DFT results

NiGa₂Se₄ [I4̄2m] was studied in GGA-PBEsol (remark: doubtful), where its lattice constant c equals 11.07 angstrom.
Within r²SCAN, Hf₂S [P6₃/mmc] (uniaxial strain ε = -1.2% along [112̄0]) is found to have a lattice constant c of 11.77 angstrom, a calculated density of 11.17 g cm⁻³, a mean NN distance of 2.623 angstrom, a minimum first-shell distance around Hf of 2.623 angstrom, a distance from Hf to its farthest first-shell neighbor of 2.631 angstrom and an average transverse strain of 0.333 %. In the lab, unstrained Hf2S (P63/mmc) shows a density of 11 g/cm³ (x-ray). In the lab, unstrained Hf2S (anti-2Ha-NbS2 type, P63/mmc) shows a = 3.37, c = 11.79 Å.
NiAs-type BaO [P63/mmc] (-1% biaxial strain in the (10-10) plane) was studied in r²SCAN, where its lattice constant c equals 6.549 angstrom, its calculated density equals 6.272 g cm⁻³, its mean NN distance equals 2.721 angstrom, its minimum first-shell distance around O equals 2.721 angstrom, its distance from O to its farthest first-shell neighbor equals 2.747 angstrom and its out-of-plane strain ε⊥ for the (101̄0) orientation equals 0.896 %. Measurements on unstrained BaO (Fm-3m) find a density of 5.992 g/cm³.
Within r²SCAN, famatinite Cu₃SbS₄ [I4̄2m] (+0.8% (100) biaxial strain) is found to have a lattice constant c of 10.82 angstrom, a calculated density of 4.697 g cm⁻³, a mean NN distance of 2.311 angstrom, a minimum first-shell distance around Sb of 2.443 angstrom, a distance from Sb to its farthest first-shell neighbor of 2.443 angstrom and an out-of-plane strain ε⊥ for the (100) orientation of -1.003 %. In the lab, unstrained Cu3SbS4 (famatinite, I-42m) shows a density of 4.66 g/cm³ (calculated from X-ray cell). In the lab, unstrained Cu3SbS4 (tetragonal famatinite, I-42m) shows a = 5.384, c = 10.762 Å (ceramic, 300 K, powder XRD).
SnGeS₄ [I4̄] (+1.5% (100) biaxial strain) was studied in HSE, where its lattice constant c equals 9.533 angstrom, its calculated density equals 3.185 g cm⁻³, its mean NN distance equals 2.255 angstrom, its minimum first-shell distance around S equals 2.221 angstrom and its distance from S to its farthest first-shell neighbor equals 2.417 angstrom.
alpha-HgS (-1.5% (101̄0) biaxial strain) was studied in r2SCAN+D3(BJ), where its lattice constant c equals 9.412 angstrom, its calculated density equals 8.133 g cm⁻³, its mean NN distance equals 2.389 angstrom, its minimum first-shell distance around Hg equals 2.387 angstrom and its out-of-plane strain ε⊥ for the (101̄0) orientation equals 1.380 %. Experimentally, unstrained HgS (cinnabar, P3121) has a = 4.14, c = 9.49 Å and a density of 8.1 g/cm³.
Within r2SCAN+D3(BJ), AlPS₄ [P222] (remark: doubtful: two programs disagree under rev-vdW-DF2) is found to have a lattice constant c of 9.510 angstrom. In experiments on it, a = 5.61, b = 5.67, c = 9.05 Å (diffraction, on the paper's own axes).
AgSc2AsSe2 [I-4m2] (+3% uniaxial strain along [100]) was studied in r²SCAN, where its lattice constant c equals 17.41 angstrom, its calculated density equals 4.286 g cm⁻³, its mean NN distance equals 2.602 angstrom, its minimum first-shell distance around As equals 2.637 angstrom, its distance from As to its farthest first-shell neighbor equals 2.646 angstrom and its average transverse strain equals -1.399 %.
palmierite-type Ba₃Nb₂O₈ (-3% (101̄0) biaxial strain) was studied in r²SCAN, where its lattice constant c equals 20.71 angstrom, its calculated density equals 5.460 g cm⁻³, its mean NN distance equals 2.008 angstrom, its distance from Ba to its farthest first-shell neighbor equals 2.756 angstrom and its out-of-plane strain ε⊥ for the (101̄0) orientation equals 3.571 %. Measurements on unstrained Ba3Nb2O8 (R-3m) find a = 6.048, c = 21.289 Å (diffraction).
Within r²SCAN, WGe₂ [I4/mmm] (uniaxial strain ε = +1.5% along [100]) is found to have a lattice constant c of 8.162 angstrom, a calculated density of 12.00 g cm⁻³, a mean NN distance of 2.669 angstrom, a minimum first-shell distance around Ge of 2.649 angstrom, a distance from Ge to its farthest first-shell neighbor of 2.763 angstrom and an average transverse strain of -0.329 %. When unstrained WGe2 (I4/mmm) is measured, a = 3.32, c = 8.192 Å (powder, diffraction). When unstrained WGe2 (MoSi2 type, I4/mmm) is measured, the density is 12.1 g/cm³ (X-ray density, Ge-rich limit of homogeneity range, X-ray powder diffraction).
Within GGA-PBEsol, SnHgS2 [P3m1] (remark: doubtful) is found to have a lattice constant c of 9.288 angstrom.
Within r²SCAN, MgZnO₂ [R3m] (+3.6% (101̄0) biaxial strain) is found to have a lattice constant c of 16.29 angstrom, a calculated density of 4.132 g cm⁻³, a mean NN distance of 1.988 angstrom, a minimum first-shell distance around O of 1.974 angstrom, a distance from O to its farthest first-shell neighbor of 2.013 angstrom and an out-of-plane strain ε⊥ for the (101̄0) orientation of -3.630 %.